Computed values

| Formula | Space group | System | Method | Remark | Result | observed |
|---|---|---|---|---|---|---|
| LuBi2O4Cl | P4/mmm | -1.5% biaxial strain in the (001) plane | PET-OMat-S+D3(BJ) (machine-learned potential) | - | total energy per atom referenced to zero strain 5.918 meV per atom; average in-plane stress (tensile positive) -3.996 GPa | - |
| rhombohedral zinc metastannate (ZnSnO$_3$) | #161 | uniaxially strained by +0.75% along [0001] | PBE | - | conduction-band effective mass 0.17 m_0 | - |
| monoclinic CoNi$_3$GeSi$_3$ | #6 | +2% (010) biaxial strain | LDA | - | mean atomic volume 12 Å^3/atom | - |
| trigonal ordered In$_{0.5}$Al$_{0.5}$P | #156 | cell parameters taken from InAlAs$_2$ | r²SCAN | - | single-crystal elastic constant C33 119.3 GPa; single-crystal elastic constant C44 33.34 GPa; Poisson's ratio (Hill) 0.180; polycrystalline longitudinal sound velocity 5.478 km/s; aggregate shear-wave velocity V$_S$ 3.423 km/s; elastic Debye temperature θ$_D$ 381.2 K | - |
| CsLiSnN2 | P-4m2 | +1% biaxial strain in the (001) plane | PBEsol | - | conduction-band effective mass 0.20 m_0 | - |
| tetragonal ZnGeO$_2$ | #99 | cell parameters taken from SnGeO$_2$ | PBE0@PBE | - | calculated lowest direct band-gap energy E$_{dir}$ 3.611 eV | - |
| Pb2TiSnO6 | Pmm2 | +2% biaxial strain in the (100) plane | PBEsol | - | mean atomic volume 13 Å^3/atom | - |
| beta-Si3N4 | P63/m | +1.2% biaxial strain in the (0001) plane | PBEsol | - | minimum optical phonon frequency ω$_{min}$ at the Γ point (imaginary modes negative) 181.7 1/cm; average high-frequency dielectric constant 4.337 | unstrained Si3N4 (P63/m): electronic permittivity 4 |
| tetragonal Ti$_2$SiV | #123 | - | PET-OMat-S (machine-learned potential) | - | minimum optical phonon frequency ω$_{min}$ at the Γ point (imaginary modes negative) 169.2 1/cm | - |
| orthorhombic NbTi$_2$VO$_8$ | #35 | - | revPBE | - | density of states N(E) averaged over approximately E$_F$ ± 0.4 eV 0.368 states/eV per atom; spin polarisation in the vicinity of the Fermi level 82.96 %; highest spin moment of any atom 1.522 μ_B | - |
| Hf3Zr3SiC2N3 | Cm | +1.6% biaxial strain in the (001) plane | PBEsol | - | longest C bond length in the first coordination shell 2.394 Å; out-of-plane strain normal to (001) -1.135 % | - |
| α-tin monoxide | #129 | +1.5% (001) biaxial strain | PBE+D3(BJ) | without LO-TO splitting | maximum zone-center phonon frequency (no LO-TO splitting) 425 1/cm | - |
| orthorhombic ordered Zr$_{0.25}$Ti$_{0.75}$O$_2$ | #71 | -1% (001) biaxial strain | GFN1-xTB (tight binding) | - | m$_h$* (harmonic average over directions) 0.878 m_0; total energy per atom referenced to zero strain 2.529 meV per atom; average in-plane stress (tensile positive) -4.281 GPa | - |
| ZrSnS4 | - | sheet | PBEsol | - | ionization potential 6.5 eV | - |
| cubic Co$_3$RhAl$_4$ | #229 | -2.25% (110) biaxial strain | PBE | - | ρ 6.838 g/cm³; average nearest-neighbour interatomic distance 2.452 Å; minimum first-shell coordination distance d$_{min}$ of Al 2.452 Å; longest Al bond length in the first coordination shell 2.512 Å; out-of-plane strain normal to (110) 1.340 % | - |
| trigonal CuAgInGaO$_4$ | #156 | - | r²SCAN | doubtful: the gap is so narrow that the bands may be crossed or inverted | calculated lowest direct band-gap energy E$_{dir}$ 0.780 eV | - |
| orthorhombic HfNb$_3$O$_8$ | #71 | - | MACE-MPA-0 (machine-learned potential) | - | mean atomic volume 12 Å^3/atom | - |
| ordered GeS$_{0.5}$Se$_{1.5}$ | - | 2D sheet, cell parameters taken from Hf$_2$SSe$_3$ | PBE | - | ionization potential 6.1 eV | - |
| Fe3Co2Ni2 | Cm | - | MACE-MPA-0 (machine-learned potential) | - | formation energy from the elements 0.0 eV/atom | - |
| monoclinic MgZn$_3$Sn$_2$Si$_2$N$_8$ | #5 | uniaxially strained by +1.2% along [100] | PBE+D3(BJ) | - | calculated lowest direct band-gap energy E$_{dir}$ 1.637 eV | - |
| cubic GaAlO$_3$ | #221 | - | r²SCAN | - | formation energy from the elements -1.8 eV/atom | - |
| anti-Ruddlesden-Popper Sr$_4$Sb$_2$O | - | +6.75% shear deformation between [100] and [001] | HSE06@PBE | - | calculated lowest direct band-gap energy E$_{dir}$ 1.741 eV | - |
| monoclinic MnFe$_3$B$_4$ | #6 | - | PBE | doubtful: it includes the strain energy of another functional's geometry | formation energy from the elements -0.4 eV/atom | - |
| tetragonal KFe$_2$As$_2$ | #139 | uniaxially strained by -4.5% along [110] | PBE | - | density of states N(E) averaged over approximately E$_F$ ± 0.2 eV 0.749 states/eV per atom; spin polarisation in the vicinity of the Fermi level -48.81 %; highest spin moment of any atom 1.047 μ_B; total energy per atom referenced to zero strain 11.51 meV per atom; uniaxial stress (+ tensile, − compressive) -4.202 GPa | - |
| orthorhombic Ru$_3$Co | #25 | cell parameters taken from Ru$_3$Ir | LDA | - | total magnetic moment per atom 0.1 Bohr magnetons per atom | - |
| cubic CsRbBiTlCl$_6$ | #216 | - | PBEsol | - | minimum optical phonon frequency ω$_{min}$ at the Γ point (imaginary modes negative) -53.02 1/cm | - |
| tetragonal lutetium tantalate (LuTaO$_4$) | #115 | - | SevenNet-l3i5 (machine-learned potential) | - | mean atomic volume 11 Å^3/atom | LuTaO4 (P2/c): volume 11.92 Å³/atom (diffraction) |
| CuNi2AuSn2 | P-3m1 | - | PET-OMat-S (machine-learned potential) | - | mean atomic volume 16 Å^3/atom | - |
| gallium telluride (GaTe) | - | 2D sheet, strained +1% along both in-plane axes | rSCAN | - | calculated lowest direct band-gap energy E$_{dir}$ 2.197 eV | - |
| PbCd3Te4 | R3m | - | PBEsol | - | mean atomic volume 37 Å^3/atom | - |
| WAs2 | I4/mmm | - | SCAN | - | density of states N(E) averaged over approximately E$_F$ ± 0.2 eV 0.558 states/eV per atom; mean Fermi velocity ⟨v$_F$⟩ 5.827 10⁵ m/s | - |
| ordered GeTe$_{0.5}$Se$_{0.5}$ | - | 2D sheet, uniaxial ε = +2% along the shortest lattice translation | PBE | - | conduction-band effective mass 0.12 m_0 | - |